Calculated properties

When Sc4Au3In in R-3m (-1% biaxial strain in the (10-10) plane) is calculated with PET-OMat-S (machine-learned potential) (remark: without LO-TO splitting), the highest phonon wavenumber at q = 0 (without LO–TO splitting) is 210 cm^-1.

When ilmenite-type LiNbO3 is calculated with CHGNet 0.3.0 (machine-learned potential) (remark: without LO-TO splitting), the highest phonon wavenumber at q = 0 (without LO–TO splitting) is 715 cm^-1. As measured, LiNbO3 (R-3) has a highest zone-centre phonon of 738 cm⁻¹ (powder, Raman scattering).

When orthorhombic ordered Ga0.5Al0.5BSb2 in Pmm2 (+3% biaxial strain in the (001) plane, other dimensions held) is calculated with optPBE-vdW (remark: without LO-TO splitting), the highest phonon wavenumber at q = 0 (without LO–TO splitting) is 462 cm^-1.

We ran GGA-PBEsol on cubic NaAuTe in F-43m (remark: without LO-TO splitting) and found that its highest phonon wavenumber at q = 0 (without LO–TO splitting) is 196 cm^-1.

When orthorhombic ordered Mg0.2Cd0.8S0.2Se0.8 in Imm2 is calculated with r2SCAN meta-GGA (remark: without LO-TO splitting), the highest phonon wavenumber at q = 0 (without LO–TO splitting) is 323 cm^-1.

When ZrMo2O8 in C2/c (+1% uniaxial strain along [100]) is calculated with r2SCAN meta-GGA (remark: without LO-TO splitting), the highest phonon wavenumber at q = 0 (without LO–TO splitting) is 1023 cm^-1.

We ran GGA-PBEsol on monoclinic CsLiO2Cl in Cm (remark: without LO-TO splitting) and found that its highest phonon wavenumber at q = 0 (without LO–TO splitting) is 1193 cm^-1.

We ran BEEF-vdW on tetragonal ordered Cd0.25Hg0.75Te in I-42m (at 3 GPa) (remark: without LO-TO splitting) and found that its highest phonon wavenumber at q = 0 (without LO–TO splitting) is 155 cm^-1.

We ran MACE-MPA-0 (machine-learned potential) on tetragonal Sr2Cu2HgO2Se2 in I4/mmm (remark: without LO-TO splitting) and found that its highest phonon wavenumber at q = 0 (without LO–TO splitting) is 566 cm^-1.

We ran GGA-PBEsol on rhombohedral HfSi5C6 in R3 (remark: without LO-TO splitting) and found that its highest phonon wavenumber at q = 0 (without LO–TO splitting) is 876 cm^-1.

We ran HSE06 hybrid DFT on Mg3ZnSeTe3 in Cm (+1.5% biaxial strain in the (100) plane) (remark: without LO-TO splitting) and found that its highest phonon wavenumber at q = 0 (without LO–TO splitting) is 283 cm^-1.

When NaAgF6 in R-3 (+1% uniaxial strain along [1-100]) is calculated with GGA-PBEsol (remark: without LO-TO splitting), the highest phonon wavenumber at q = 0 (without LO–TO splitting) is 623 cm^-1.

When trigonal RaMgPH in P3m1 (+1% biaxial strain in the (0001) plane) is calculated with PET-MAD-S 1.6+D3(BJ) (machine-learned potential) (remark: without LO-TO splitting), the highest phonon wavenumber at q = 0 (without LO–TO splitting) is 1026 cm^-1.

We ran GGA-PBEsol on GaSbNP in P3m1 (on the lattice of GaAlNP) (remark: without LO-TO splitting) and found that its highest phonon wavenumber at q = 0 (without LO–TO splitting) is 632 cm^-1.

We ran HSE03 on tetragonal Ta7Ir in I4/mmm (remark: without LO-TO splitting) and found that its highest phonon wavenumber at q = 0 (without LO–TO splitting) is 195 cm^-1.

We ran GGA-PBEsol on VNb2Rh3 in P4/mmm (on the lattice of TaNb2Rh3) (remark: without LO-TO splitting) and found that its highest phonon wavenumber at q = 0 (without LO–TO splitting) is 235 cm^-1.

We ran DFT-LDA on AlB2-type VB2 in P6/mmm (+3% shear strain between [0001] and [1-100]) (remark: without LO-TO splitting) and found that its highest phonon wavenumber at q = 0 (without LO–TO splitting) is 956 cm^-1.

We ran GGA-PBEsol on rhombohedral MoB2 (at 5 GPa) (remark: without LO-TO splitting) and found that its highest phonon wavenumber at q = 0 (without LO–TO splitting) is 949 cm^-1.

We ran PET-MAD-S 1.6 (machine-learned potential) on triclinic CsMgBeF5 in P1 (remark: without LO-TO splitting) and found that its highest phonon wavenumber at q = 0 (without LO–TO splitting) is 936 cm^-1.

When CdPbTe2 in R3m is calculated with r2SCAN meta-GGA (remark: without LO-TO splitting), the highest phonon wavenumber at q = 0 (without LO–TO splitting) is 147 cm^-1.

When YPt3P in P4mm (-2% biaxial strain in the (001) plane) is calculated with PET-MAD-S 1.6 (machine-learned potential) (remark: without LO-TO splitting), the highest phonon wavenumber at q = 0 (without LO–TO splitting) is 433 cm^-1.

We ran r2SCAN meta-GGA on CdHg2Zn3Te6 in P3m1 (remark: without LO-TO splitting) and found that its highest phonon wavenumber at q = 0 (without LO–TO splitting) is 189 cm^-1.

We ran GGA-PBEsol on rhombohedral CaMgSe2 in R-3m (remark: without LO-TO splitting) and found that its highest phonon wavenumber at q = 0 (without LO–TO splitting) is 285 cm^-1.

We ran HSE06 hybrid DFT on tetragonal BaFeRhP2 in I-4m2 (+0.5% uniaxial strain along [001]) (remark: without LO-TO splitting) and found that its highest phonon wavenumber at q = 0 (without LO–TO splitting) is 413 cm^-1.

We ran rVV10 on InPbTe in R-3m (remark: without LO-TO splitting) and found that its highest phonon wavenumber at q = 0 (without LO–TO splitting) is 155 cm^-1.

When tetragonal Mo2IrRh in P4/mmm (+2.4% biaxial strain in the (001) plane, other dimensions held) is calculated with MACE-MPA-0 (machine-learned potential) (remark: without LO-TO splitting), the highest phonon wavenumber at q = 0 (without LO–TO splitting) is 127 cm^-1.

When Si5C3Ge2 in I-4m2 is calculated with GGA-PBEsol (remark: without LO-TO splitting), the highest phonon wavenumber at q = 0 (without LO–TO splitting) is 722 cm^-1.

When cubic Gd3YO in Pm-3m (at 0.5 GPa) is calculated with r2SCAN meta-GGA (remark: without LO-TO splitting), the highest phonon wavenumber at q = 0 (without LO–TO splitting) is 225 cm^-1.

When tetragonal ordered Mg0.2Cd0.8O in I-4 (-2.25% uniaxial strain along [001]) is calculated with GGA-PBEsol (remark: without LO-TO splitting), the highest phonon wavenumber at q = 0 (without LO–TO splitting) is 506 cm^-1.

When monoclinic Mg2Hg4Se5S in Cm (-0.75% biaxial strain in the (100) plane) is calculated with SevenNet-l3i5 (machine-learned potential) (remark: without LO-TO splitting), the highest phonon wavenumber at q = 0 (without LO–TO splitting) is 316 cm^-1.

We ran PET-OMAD-S (machine-learned potential) on orthorhombic YIrZn in Cmcm (remark: without LO-TO splitting) and found that its highest phonon wavenumber at q = 0 (without LO–TO splitting) is 209 cm^-1.

We ran HSE06 hybrid DFT on cubic ordered Cd0.75Zn0.25O in P-43m (-0.5% biaxial strain in the (110) plane) (remark: without LO-TO splitting) and found that its highest phonon wavenumber at q = 0 (without LO–TO splitting) is 514 cm^-1.